First-principles data

r2SCAN meta-GGA predicts that a neutral V_B center (site 2 of 2) in Al2BP3 (space group Cm) (cell size N_atoms = 72) (remark: doubtful: the moment doesn't fit the electron count, so bands are partly filled on this k-mesh) has a calculated maximum bandgap in the neighbourhood of the Fermi energy of 0.855 eV and a calculated gap between the highest occupied and lowest unoccupied levels of 0.000 eV.

r2SCAN meta-GGA predicts that Sc8Mg3ZnGa4 (space group Pm-3m) has an E_form of -0.43 eV per atom.

rev-vdW-DF2+SOC predicts that the (110) surface of SrV3O8 (space group C2/m) (4.7 Å film) has a maximum local spin moment of 0.863 μ_B and a largest absolute orbital contribution to an atom's magnetic moment of 0.050 μ_B.

HSE06 hybrid DFT predicts that a Cu_Cd center in GaInCdO4 (space group Cm) (substituted fraction x = 1/4) has a lattice parameter a of 10.81 Å, a lattice constant b of 6.108 Å, a length of lattice vector c of 6.261 Å, a doped-site bond distance d_avg, averaged over the 6 nearest neighbours of 2.143 Å and an atomic volume change ΔΩ/Ω0 of -2.397 %.

r²SCAN+SOC gives a neutral V_Se center in Nb4TaSe2S2 (space group C2/m) (cell size N_atoms = 27) a DOS near EF (about ±0.4 eV) of 0.544 states/eV per atom.

DFT-LDA gives a neutral V_Zr center (next to 4 C and 2 N) in NbZrCN (space group Pmm2) (cell size N_atoms = 32) a DOS near EF (about ±0.4 eV) of 0.315 states/eV per atom.

MS-B86bl gives an Ag_Cu center in Cd2Cu2Ba2S5 (space group C2/m) (substituted fraction x = 1/6) (remark: doubtful: it includes the strain energy of another functional's geometry) a substitution energy of 0.06 eV.

r2SCAN meta-GGA predicts that O substituting for S in Ag2In2STe3 (space group C2) (1 in 4) has a lattice parameter a of 13.60 Å, a lattice constant b of 6.401 Å, a length of lattice vector c of 6.272 Å, a doped-site bond distance d_avg, averaged over the 4 nearest neighbours of 2.242 Å and an atomic volume change ΔΩ/Ω0 of -2.627 %.

r2SCAN meta-GGA predicts that a Nb_V center in VBa2S4 (space group I4/mmm) (substituted fraction x = 1/5) has a net magnetic moment of the simulation cell (spin only) of 4.94 μ_B and a maximum local spin moment of 1.231 μ_B.

DFT-LDA predicts that a neutral Sc_Bi center in BiSc4Se3 (space group Pmmm) (cell size N_atoms = 32) has a DOS near EF (about ±0.4 eV) of 0.714 states/eV per atom.

DFT-LDA gives a neutral Tl vacancy in TlPdF3 (space group Pm-3m) (40-atom cell) a DOS near EF (about ±0.4 eV) of 0.284 states/eV per atom.

optB88-vdW predicts that a Nb_Sc center in rock-salt scandium(III) nitride (substituted fraction x = 1/16) (remark: doubtful: it includes the strain energy of another functional's geometry) has a substitution energy of 1.31 eV.

r²SCAN+SOC predicts that a neutral Ba vacancy in Ba2Cu4SnGe3 (space group P-4m2) (30-atom cell) has a DOS near EF (about ±0.4 eV) of 0.483 states/eV per atom.

r2SCAN meta-GGA predicts that Ti6Rh8NiPd (space group I4/mmm) has a mass per unit volume of 9.212 g/cm3, an average distance from each atom to its closest neighbor of 2.600 Å, a lattice parameter a of 5.980 Å, a length of lattice vector c of 12.86 Å, a Pd–neighbour distance averaged over the 12 closest atoms of 2.856 Å and a Ni–neighbour distance averaged over the 12 closest atoms of 2.756 Å.

r2SCAN meta-GGA predicts that a S_P center (4-fold site) in Rh4SrP3 (space group P4/mmm) (substituted fraction x = 1/12) has a DOS near EF (about ±0.4 eV) of 0.365 states/eV per atom.

r2SCAN meta-GGA predicts that a (100)-oriented slab of FeCuSb (~8 Å thick, outermost Cu replaced by Mn) has a DOS near EF (about ±0.2 eV) of 0.700 states/eV per atom, a spin polarization around the Fermi energy of -38.39 % and a maximum local spin moment of 3.939 μ_B.

HSE06 hybrid DFT predicts that a (100)-oriented slab of CoIr3 (roughly 8 angstroms thick) (remark: doubtful) has a work function of 5.10 eV.

r2SCAN meta-GGA gives a Zn_Co center in Al9Co2Sr (space group P6/mmm) (substituted fraction x = 1/4) a lattice parameter a of 7.901 Å, a length of lattice vector c of 3.943 Å, a doped-site bond distance d_avg, averaged over the 9 nearest neighbours of 2.551 Å and an atomic volume change ΔΩ/Ω0 of 2.432 %.

r2SCAN meta-GGA predicts that a neutral Pt_Pu center in Pt2Pu (space group Fd-3m) (24-atom supercell, Pt-rich conditions) (remark: doubtful: it includes the strain energy of another functional's geometry) has an E_f of -1.91 eV.

r²SCAN+SOC gives the (11-20) surface of Ta2TiSiC4 (space group P3m1) (4.9 Å film) an E_vac − E_VBM of 4.30 eV.

HSE06+D3(BJ) predicts that a Si_Te center in skippenite (Bi2Se2Te) (substituted fraction x = 1/7) has a calculated maximum bandgap in the neighbourhood of the Fermi energy of 1.032 eV. In experiments on undoped Bi2Se2Te (alloy, R-3m), the band gap is 0.25 eV (ARPES at 10-80 K).

PBEsol+DMFT predicts that Ir8Cr (space group I4/mmm) has a largest local d moment surviving at long times in the paramagnet of 0.344 μ_B, a maximum instantaneous local moment of a d shell of 2.061 μ_B and a quasiparticle mass enhancement factor m*/mb of 1.065.

r2SCAN meta-GGA gives the (110) facet of PtNb4 (space group C2/m) (13.0 Å thin film) a work function of 4.12 eV.

r2SCAN meta-GGA predicts that the (001) surface of Hf2TiN2 (space group C2/m) (16.9 Å film) has a work function of 3.16 eV.